Lu3BiO4Br4 in I4mm / SevenNet-l3i5+D3(BJ) (machine-learned potential) / volume: 20.1 Å³/atom
zinc germanium dinitride (ZnGeN2) in R3m / DFT (PBEsol) / volume: 11.5 Å³/atom [measured: ZnGeN2 (Pna21): volume 11.40 Å³/atom (diffraction)]